First-principles data

Formula, Space group, System, lab value, Method, Remark, Result
AuSi4Sb2, C2/m, "+2% biaxial strain in the (001) plane, other dimensions held", -, HISS, -, "density of states within about 0.2 eV of the Fermi level 0.242 states/eV per atom; energy relative to the unstrained cell 9.532 meV/atom; mean in-plane stress, positive in tension 3.300 GPa"
TiCo4Pt, F-43m, "-1.5% biaxial strain in the (111) plane, other dimensions held", -, OFR2, doubtful, magnetic moment 0.92 μB per atom
K4HgP2, R-3m, -, -, r²SCAN, -, computed smallest direct gap 1.367 eV
AlTaNi2, P4/mmm, -, -, HSEsol, doubtful, mean Fermi velocity 6.102 10⁵ m/s
Hf4BC3, Pm-3m, +0.8% uniaxial strain along [111], -, GGA-PBEsol, -, "density of states within about 0.2 eV of the Fermi level 0.264 states/eV per atom; energy relative to the unstrained cell 0.868 meV/atom; uniaxial stress, positive in tension 2.859 GPa"
AgGaTe2, P-4m2, -, AgGaTe2 (I-42d): volume = 29.51 Å³/atom (diffraction), HSE, -, volume 30.8 Å³ per atom
Ni7Sb, P-6m2, -, -, SevenNet-0 (machine-learned potential), -, shear modulus (Hill average) 54.18 GPa; Young's modulus (Hill average) 149.2 GPa; elastic constant C11 279.7 GPa; elastic constant C12 179.8 GPa; elastic constant C13 148.8 GPa; elastic constant C33 312.6 GPa
Ag2GeS3, P1, -, "Ag2GeS3 (Cmc21): formation enthalpy = -198 kJ/mol (298 K, EMF)", GGA-PBEsol, -, formation energy -0.12 eV per atom
LiZn2GaS4, I-42m, -, -, WC, doubtful: it includes the strain energy of another functional's geometry, formation energy -0.91 eV per atom
C15 NbCo2, -, +3% uniaxial strain along [001], -, r²SCAN, -, "density of states within about 0.2 eV of the Fermi level 1.505 states/eV per atom; energy relative to the unstrained cell 9.200 meV/atom; uniaxial stress, positive in tension 7.852 GPa"
PdSn4, Ccce, +1% biaxial strain in the (001) plane, unstrained PdSn4 (Ccce): volume = 23.55 Å³/atom (diffraction), GGA-PBEsol, -, volume 23.7 Å³ per atom
Gd3Pt2AuIn3, P-62m, -, -, HSEsol, -, computed band gap 0.00 eV